{"formula": "LuInGa2O6", "sg": "P-3m1", "case": "on the lattice of ScInGa2O6", "xc": "GGA-PBE", "electron effective mass m* [mₑ]": 0.26}
{"formula": "Fe7CoPdNi5", "sg": "P4mm", "xc": "MACE-MPA-0 (machine-learned potential)", "second-order elastic constant C44 [GPa]": 104.5, "VRH Poisson's ratio": 0.309, "longitudinal wave velocity of the polycrystalline aggregate [km s⁻¹]": 5.537, "isotropic aggregate VS [km s⁻¹]": 2.912, "θD^el [K]": 425.5}
{"formula": "ScGaO3", "sg": "P63/mmc", "xc": "optB88-vdW", "remark": "doubtful: it includes the strain energy of another functional's geometry", "structural energy difference relative to the C2/m form [meV/atom]": -62.79}
{"formula": "Au2AgGe", "sg": "P-6m2", "xc": "GGA-PBEsol", "remark": "doubtful", "crystal density [g/cm3]": 12.33, "average nearest-neighbour interatomic distance [Å]": 2.685, "a [Å]": 3.965, "c-axis lattice parameter [Å]": 5.681, "mean bond length between the Ge site and its 6 nearest neighbours [Å]": 2.675}
{"formula": "Hf2Ti2VN5", "sg": "I4/mmm", "xc": "MACE-MPA-0 (machine-learned potential)", "remark": "without LO-TO splitting", "highest optical phonon frequency at Γ [1/cm]": 629}
{"formula": "Zn3As2S2Cl8", "sg": "C2/m", "xc": "GGA-PBEsol", "a [Å]": 12.08, "length of lattice vector b [Å]": 7.184, "c-axis lattice parameter [Å]": 9.502, "crystal density [g/cm3]": 2.852, "average nearest-neighbour interatomic distance [Å]": 2.335, "conventional-cell β [°]": 101.7}
{"formula": "C40 HfSn2", "xc": "r2SCAN+SOC", "DOS near EF (about ±0.2 eV) [states/eV per atom]": 0.388}
{"formula": "Cr2F5 (dichromium pentafluoride)", "sg": "C2/c", "case": "spins alternating (001) planes", "xc": "GGA-PBE", "largest on-site spin moment [μ_B]": 3.409, "ΔE vs. ferromagnetic start [meV per Cr atom]": 11.61, "measured": "Cr2F5 (C2/c): ordered moment = 3.59 μB (for Cr, 2 K, neutron powder diffraction)"}
{"formula": "PbCl2 (plumbous chloride)", "sg": "P63mc", "xc": "SCAN", "theoretical bandgap energy [eV]": 3.2, "measured": "PbCl2 (orthorhombic, Pnma): band gap = 4.86 eV (5 K, from n=1 and n=2 excitons, assumed hydrogenic, exciton series)"}
{"formula": "In2GaAlP4", "sg": "Cm", "xc": "r2SCAN+D3(BJ)", "electron effective mass m* [mₑ]": 0.15}
{"formula": "PbHgS2", "sg": "P3m1", "xc": "rev-vdW-DF2", "electron effective mass m* [mₑ]": 0.19}
{"formula": "Ba2SrHf3O9", "sg": "P-3m1", "xc": "WC", "remark": "doubtful: it includes the strain energy of another functional's geometry", "E_form [eV/atom]": -3.4}